chalcopyrite cadmium silicon diarsenide | a fit to the RPA's screening (on r2SCAN's bands) | screening wavenumber: 1.20 Å⁻¹
SmGdCrNiSi₄ (space group Pmmn), (013) surface | DFT-r2SCAN | work function: 4.36 eV
Cu₃AsTe₄ (space group I4̄2m), (111) surface | r2SCAN+rVV10 | γ_surf: 0.47 J m⁻²
Ti₃Nb₂Fe₇ (space group P3̄m1) | DFT-r2SCAN | maximum local magnetic moment: 2.58 μB | volume magnetization μ_0M: 0.86 T | spin polarization ratio at the Fermi energy (absolute value): 35 % | energetic preference for ferromagnetism over the lowest-lying alternative ordering: 4 meV per magnetic atom
willemite-II Si3N4 (space group I-43d) | DFT-HSE06 | calculated direct band gap: 5.71 eV; vs experimental value: Si3N4 (γ, spinel, Fd-3m): band gap = 5.05 eV
Ti₃SiO₆ (space group P4/nmm) | r2SCAN+U | calculated direct band gap: 0.26 eV
CrMn₂Co₃B₃ (space group Pmma), double counting: fixed, bands: r2scan, kelvin: 600 | r2SCAN+DMFT at 600 K with a fixed double counting, paramagnetic | PM-state E_gap (DMFT): 0.0 eV | DMFT instantaneous local magnetic moment: 2.51 μB
SiB₂CS₂ (space group P3m1) | DFT-HSE06 | calculated electronic band gap: 2.25 eV
Sr3Ti4Si16N28 (space group P-43m) | DFT-r2SCAN | mass per unit volume: 3.90 g/cc | formation energy ΔE_cp relative to the most competing phases: 111 meV/atom | cohesion energy: 5.88 eV/atom | DOS at the Fermi level: 0.14 per eV per atom
CsLaFe₁₂O₂₀ (space group F23) | r2SCAN+U | mass per unit volume: 4.03 g/cc | formation energy ΔE_cp relative to the most competing phases: 157 meV/atom
Sc₂MoMn₆ (space group I4₁/amd) | DFT-r2SCAN | volume per atom: 15.8 A^3/atom
MgScNb₂N₅ (space group Cm) | DFT-r2SCAN | formation energy from the elements: -1.33 eV/atom
ordered FeSn₀.₅Ge₀.₅ (space group P6mm) | DFT-r2SCAN | volume per atom: 16.6 A^3/atom
Fe2AgGe (space group P-3) | DFT-r2SCAN | volume per atom: 14.3 A^3/atom
TiSn₃O₅ (space group C2/m) | r2SCAN+rVV10 | mass per unit volume: 5.79 g/cc | formation energy ΔE_cp relative to the most competing phases: 57 meV/atom | cohesion energy: 5.33 eV/atom | DOS at the Fermi level: 0.01 per eV per atom
chalcopyrite lithium indium ditelluride (space group I4̄2d), light: lamp, lifetime: 1, gap: HSE06, bands: semilocal | HSE06, with r2SCAN's spin-orbit correction | calculated bandgap of the PV cell absorber: 2.04 eV; vs experimental value: band gap = 1.5 eV (tetragonal, direct)
TiW₃Si₂ (space group F222) | DFT-r2SCAN | net spin moment: 0.00 μB per atom
B₆As (boron subarsenide) (space group Cmcm) | diffusion Monte Carlo on cohesion (with LDA's fixed nodes, against r2SCAN) | ΔE_coh (DMC − DFT): -0.12 eV/atom
Bi₂Se₃ (bismuth triselenide) (space group C2/m) | r2SCAN+rVV10 | volume per atom: 28.8 A^3/atom; vs experimental value: Bi2Se3 (R-3m): volume = 28.38 Å³/atom (diffraction)
TiMo₆Se₆S₂ (space group R3̄) | DFT-r2SCAN | maximum local magnetic moment: 1.28 μB | volume magnetization μ_0M: 0.00 T | spin polarization ratio at the Fermi energy (absolute value): 0.00 % | energetic preference for ferromagnetism over the lowest-lying alternative ordering: -18 meV per magnetic atom
La₂Pd₁₂Si₇ (space group P3̄), (213̄1) surface | DFT-r2SCAN | γ_surf: 1.28 J m⁻²
Ag₂CuSO₃F₄ (space group P1) | DFT-r2SCAN (remark: the magnetic order is undecided) | maximum local magnetic moment: 0.72 μB | volume magnetization μ_0M: 0.08 T | energetic preference for ferromagnetism over the lowest-lying alternative ordering: -1 meV per magnetic atom
Heusler Co₂TiAl (space group Fm3̄m) | DFT-PBEsol | volume per atom: 12.0 A^3/atom
Mg7VO8 (space group P4/mmm) | r2SCAN+U | formation energy from the elements: -2.93 eV/atom